We ran r2SCAN on Cd_Ag in Ba2AgSb [Fm-3m, cubic] (sublattice concentration 1/8) and found that its lattice constant a is 8.347 Å, its avg. dopant–NN distance (8 neighbors) is 3.682 Å and its change in average atomic volume is 0.619 %. When As_Se in ordered CdS0.5Se0.5 [P3m1, trigonal] (sublattice concentration 1/9) is calculated with PBEsol, the lattice constant a is 4.199 Å, the c is 6.927 Å, the avg. dopant–NN distance (4 neighbors) is 2.571 Å and the change in average atomic volume is -0.182 %. We ran PBEsol on Sr3NbO4 [Pm-3m, cubic] and found that its lattice constant a is 4.906 Å, its theoretical density is 5.903 g/cm³, its average nearest-neighbour interatomic distance is 2.453 Å and its average distance from Sr to its 6 nearest neighbors is 2.453 Å. We ran PBEsol on Cu substituting for Li in LiC6 [P6/mmm] (under -3% of biaxial strain in the (0001) plane, 1 in 6) and found that its lattice constant a is 4.180 Å, its avg. dopant–NN distance (12 neighbors) is 2.635 Å and its change in average atomic volume is 10.38 %. We ran PBE on C15 CaAl2 [Fd-3m, cubic] and found that its lattice constant a is 8.011 Å. As measured, it has a = 8.035 Å (MgCu2 type). When Rb4PdPtC4 [C2/m, monoclinic] is calculated with PBEsol, the lattice constant a is 13.94 Å, the length of lattice vector b is 5.341 Å, the c is 9.249 Å, the theoretical density is 4.457 g/cm³, the average nearest-neighbour interatomic distance is 2.153 Å and the angle β between the conventional lattice vectors a and c is 131.6 °. We ran PBEsol on LaBN2 [P-1, triclinic] and found that its lattice constant a is 6.557 Å, its length of lattice vector b is 6.834 Å and its c is 7.761 Å. When it is measured, a = 6.613, b = 6.87, c = 7.798 Å (diffraction, on the paper's own axes). We ran PBEsol on O substituting for N (site 1 of 4) in AlB5N6 [R3] (1 in 24) and found that its lattice constant a is 4.582 Å, its c is 13.08 Å, its avg. dopant–NN distance (3 neighbors) is 1.567 Å and its change in average atomic volume is 0.566 %. We ran PBEsol on Ti_Zr in ZrPtGe [F-43m, cubic] (sublattice concentration 1/8) and found that its lattice constant a is 6.108 Å, its avg. dopant–NN distance (4 neighbors) is 2.579 Å and its change in average atomic volume is -1.229 %. When N_O (next to 1 Fe) in La3FeO6 [R3, rhombohedral] (dopant: N, 16.7%) is calculated with PBEsol, the lattice constant a is 5.874 Å, the c is 13.95 Å, the mean dopant–nearest-neighbour distance is 1.768 Å and the change in average atomic volume is -0.884 %. We ran PBE+D3(BJ) on ordered MoS0.75Se0.5Te0.75 [Cm, monoclinic] and found that its lattice constant a is 26.51 Å, its length of lattice vector b is 3.308 Å, its c is 5.680 Å and its angle β between the conventional lattice vectors a and c is 98.77 °. We ran r²SCAN+rVV10 on As substituting for Se in PdSe2 [Pbca] (1 in 16) and found that its lattice constant a is 6.195 Å, its length of lattice vector b is 6.195 Å, its c is 6.195 Å, its avg. dopant–NN distance (4 neighbors) is 2.506 Å and its change in average atomic volume is -0.466 %. We ran PBE on gahnite (Al2ZnO4) and found that its lattice constant a is 8.177 Å, its theoretical density is 4.454 g/cm³, its average nearest-neighbour interatomic distance is 1.939 Å and its average distance from Zn to its 4 nearest neighbors is 1.975 Å. Experiment gives it a = 8.1 Å (H1_1 (spinel type), diffraction) and a density of 4.55 g/cm³ (gahnite, specific gravity of mineral). We ran PBE on ScGaAl2O6 [R3, rhombohedral] and found that its lattice constant a is 5.001 Å and its c is 13.67 Å. We ran r2SCAN on F substituting for C in HfWC [P3m1] (1 in 9) and found that its lattice constant a is 3.140 Å, its c is 4.985 Å, its avg. dopant–NN distance (6 neighbors) is 2.389 Å and its change in average atomic volume is 1.544 %. When Zn_Cu (6-fold site) in LuCu5 [F-43m, cubic] (sublattice concentration 1/20) is calculated with r2SCAN, the lattice constant a is 6.920 Å, the avg. dopant–NN distance (6 neighbors) is 2.454 Å and the change in average atomic volume is 0.691 %.